Mn (space group Im-3m, #229), under 10 GPa pressure
functional: MEAM (force field)
mean atomic volume: 11.7 Å³/atom
measured: Mn (I-43m) at ambient pressure: volume = 12.20 Å³/atom (diffraction)

monoclinic Nb12WO33
functional: RS-DDH
calculated bandgap: 3.74 eV

AgHgF3 (space group Pm-3m, #221)
functional: SCAN
mean atomic volume: 17.7 Å³/atom

B2 PuTe
functional: BLYP
Debye temperature from elastic wave velocities: 152.2 K

Al5GaN5As (space group P1, #1)
functional: RS-DDH+SOC
calculated lowest direct bandgap: 2.252 eV

IrPd2NiSi4 (space group Pm, #6)
functional: PBEsol+DMFT
largest local d moment surviving at long times in the paramagnet: 0.025 Bohr magnetons
largest instantaneous d-shell magnetic moment: 0.974 Bohr magnetons
QP mass enhancement: 1.050

Pb5MgSe3Te3 (space group P3m1, #156)
functional: GFN1-xTB (tight binding)
lowest zone-center optical phonon frequency (negative if imaginary): 25.68 cm-1

MnCoPd2Ni2 (space group P2/m), +1.5% uniaxial strain along [010], other dimensions held
functional: HSE06
remark: doubtful
strain-induced change in total energy: 2.063 meV/atom
applied uniaxial stress (σ > 0 for tension): 3.110 GPa

Cd6Cu (space group R-3, #148)
functional: PBEsol
density of electronic states g(E) within roughly 0.2 eV on either side of the Fermi level: 0.293 states/eV per atom

LuAgS2 (space group I4_1md, #109)
functional: HSE06
electron effective mass: 0.27 mₑ

TiPt2Al (space group P4/mmm)
functional: r2SCAN
cell length a: 2.852 Å
c-axis length: 7.261 Å
volumetric mass density: 13.08 g/cm3
nearest-neighbor distance averaged over all atoms: 2.668 Å
distance from aluminum to the closest atom in its first coordination shell: 2.621 Å
maximum distance from Al to its first-shell neighbors: 2.852 Å

Sn5STe4 (space group R-3m), -1% biaxial strain in the (10-10) plane
functional: GAM
mean atomic volume: 34.6 Å³/atom

β-SnS (space group Cmcm, #63), -1% equibiaxial strain in (010)
functional: HSE06
calculated lowest direct bandgap: 1.257 eV
directionally averaged hole effective mass (harmonic mean): 0.129 mₑ
measured: unstrained SnS (orthorhombic, Pnma): hole mass = 0.95 m_e (density-of-states); unstrained SnS (α, orthorhombic): smallest direct gap = 1.3 eV

Ag5Se2Cl (space group C2/m), +0.8% biaxial strain in the (001) plane
functional: MVS
calculated bandgap: 1.45 eV

CaZnGe (space group P6_3/mmc, #194)
functional: HSE06
remark: doubtful: it includes the strain energy of another functional's geometry
heat of formation: -0.55 eV atom⁻¹

NiCu6Ge (space group P-6m2), on the lattice of PdCu6Ge
functional: MS1
density of electronic states g(E) within roughly 0.2 eV on either side of the Fermi level: 0.364 states/eV per atom

W2Co3Al3 (space group P4mm, #99)
functional: LDA
density of electronic states g(E) within roughly 0.2 eV on either side of the Fermi level: 0.816 states/eV per atom

Sc2Te3 (space group Fddd, #70), [100], [001] shear strain component = +2.4%
functional: PBEsol
strain-induced change in total energy: 1.546 meV/atom
shear component of the stress tensor: 0.729 GPa

NbS (space group I4_1md, #109)
functional: LDA
density of electronic states g(E) within roughly 0.2 eV on either side of the Fermi level: 0.547 states/eV per atom
Fermi velocity averaged over the Fermi surface: 4.764 10⁵ m/s
E − E(NiAs-type): 7.31 meV/atom
Voigt–Reuss–Hill shear modulus: 107.8 GPa
VRH Young's modulus: 275.9 GPa
νH: 0.280

PtCoNi2Al4 (space group Amm2)
functional: PET-OMat-S (machine-learned potential)
Voigt–Reuss–Hill shear modulus: 59.99 GPa
VRH Young's modulus: 160.6 GPa
νH: 0.338
polycrystalline longitudinal sound velocity: 5.582 km/s
transverse acoustic velocity vT in polycrystalline form: 2.759 km/s
Debye temperature from elastic wave velocities: 396.0 K

Hf2OCl5 (space group I4/mmm), -1% biaxial strain in the (001) plane
functional: HSE06
calculated bandgap: 0.00 eV

C18H12N4 (space group P-1, #2), +3% equibiaxial strain in (001)
functional: DD-r2SCANH
calculated bandgap: 3.40 eV

LaYAl2O6 (space group Imm2, #44)
functional: r2SCAN
electron effective mass: 0.77 mₑ

LiTaO3 (space group R-3c, #167)
functional: PBEsol+SOC
calculated lowest direct bandgap: 3.121 eV
measured: LiTaO3 (R3c): smallest direct gap = 4.9 eV (298 K)